Q: What does DFT (PBEsol) give for α-potassium hydrogen difluoride (No. 140)?
A: The lattice constant a is 5.616 Å, the unit-cell edge length c is 6.733 Å, the crystal density is 2.443 g cm⁻³, the mean distance to the closest neighbouring atom is 1.544 Å, the minimum distance from K to its nearest neighbors is 2.735 Å and the longest K–X distance (X = first-shell neighbor) is 2.735 Å.
Experiment gives KHF2 (I4/mcm) a = 5.681, c = 6.824 Å (tetragonal) and a density of 2.37 g/cm³.

Task: estimate the DFT (PBEsol) result for cubic boron arsenide (No. 216).
Answer: lattice constant a 4.774 Å, crystal density 5.232 g cm⁻³, mean distance to the closest neighbouring atom 2.067 Å, minimum distance from As to its nearest neighbors 2.067 Å and longest As–X distance (X = first-shell neighbor) 2.067 Å
Experiment gives BAs (F-43m) a = 4.783 Å (zincblende, single crystal) and a density of 5.22 g/cm³.

Q: What does r2SCAN meta-GGA give for SiGe (P-3m1) (+1.2% uniaxial strain along [0001])?
A: The lattice constant a is 3.901 Å, the unit-cell edge length c is 6.537 Å, the crystal density is 3.883 g cm⁻³, the mean distance to the closest neighbouring atom is 2.403 Å, the minimum distance from Ge to its nearest neighbors is 2.424 Å and the longest Ge–X distance (X = first-shell neighbor) is 2.433 Å.

Task: estimate the DFT (PBEsol) result for tetragonal ordered Cd0.5Hg0.5S (No. 115).
Answer: lattice constant a 4.150 Å, unit-cell edge length c 5.842 Å, crystal density 6.223 g cm⁻³ and mean distance to the closest neighbouring atom 2.532 Å

Q: What does DFT (PBEsol) give for hexagonal-diamond Ge (P63/mmc)?
A: The lattice constant a is 3.998 Å, the unit-cell edge length c is 6.584 Å, the crystal density is 5.292 g cm⁻³ and the mean distance to the closest neighbouring atom is 2.452 Å.
In the lab, Ge (P63/mmc) shows a = 3.986, c = 6.577 Å (nanostructure, synchrotron X-ray diffraction). In the lab, Ge (fcc, Fd-3m) shows a density of 5.32 g/cm³ (293 K).

Task: estimate the DFT (PBEsol) result for TaGa3 (I4/mmm) (+2.4% biaxial strain in the (001) plane).
Answer: lattice constant a 3.867 Å, unit-cell edge length c 8.529 Å, crystal density 10.16 g cm⁻³, mean distance to the closest neighbouring atom 2.734 Å, minimum distance from Ta to its nearest neighbors 2.734 Å and longest Ta–X distance (X = first-shell neighbor) 2.878 Å
Measurements on unstrained TaGa3 (D022, I4/mmm) find a = 3.796, c = 8.704 Å.

Q: What does DFT (PBEsol) give for hexagonal tantalum diboride (-1.2% axial strain in the [11-20] direction)?
A: The lattice constant a is 3.079 Å, the unit-cell edge length c is 3.302 Å, the crystal density is 12.49 g cm⁻³, the mean distance to the closest neighbouring atom is 1.983 Å, the minimum distance from Ta to its nearest neighbors is 2.417 Å and the longest Ta–X distance (X = first-shell neighbor) is 2.431 Å.
In experiments on unstrained TaB2 (AlB2 type, P6/mmm), a = 3.08, c = 3.27 Å. In experiments on unstrained TaB2 (P6/mmm), the density is 12.38 g/cm³.

Q: What does DFT (PBEsol) give for MgZnO2 (P3m1)?
A: The lattice constant a is 3.265 Å, the unit-cell edge length c is 5.124 Å, the crystal density is 4.271 g cm⁻³, the mean distance to the closest neighbouring atom is 1.972 Å, the minimum distance from Zn to its nearest neighbors is 1.979 Å and the longest Zn–X distance (X = first-shell neighbor) is 1.980 Å.

Task: estimate the DFT (PBEsol) result for antifluorite sodium telluride.
Answer: lattice constant a 7.237 Å, crystal density 3.042 g cm⁻³, mean distance to the closest neighbouring atom 3.134 Å, minimum distance from Na to its nearest neighbors 3.134 Å and longest Na–X distance (X = first-shell neighbor) 3.134 Å
When it is measured, a = 7.31 Å (fluorite, X-ray diffraction) and the density is 2.9 g/cm³.

Q: What does r2SCAN meta-GGA give for tetragonal calcium acetylide (+1% axial strain in the [110] direction)?
A: The lattice constant a is 3.888 Å, the unit-cell edge length c is 6.402 Å, the crystal density is 2.199 g cm⁻³, the mean distance to the closest neighbouring atom is 1.694 Å, the minimum distance from Ca to its nearest neighbors is 2.574 Å and the longest Ca–X distance (X = first-shell neighbor) is 2.836 Å.
In the lab, unstrained CaC2 (I4/mmm) shows a = 3.89, c = 6.38 Å and a density of 2.11 g/cm³.

Q: What does DFT (PBEsol) give for Cu2InAlO4 (R-3m)?
A: The lattice constant a is 3.069 Å, the unit-cell edge length c is 34.61 Å, the crystal density is 5.875 g cm⁻³ and the mean distance to the closest neighbouring atom is 1.893 Å.

Task: estimate the DFT (PBEsol) result for trigonal BeZnS2 (No. 156) (+2% axial strain in the [0001] direction).
Answer: lattice constant a 3.578 Å, unit-cell edge length c 6.074 Å, crystal density 3.415 g cm⁻³, mean distance to the closest neighbouring atom 2.169 Å, minimum distance from Zn to its nearest neighbors 2.278 Å and longest Zn–X distance (X = first-shell neighbor) 2.326 Å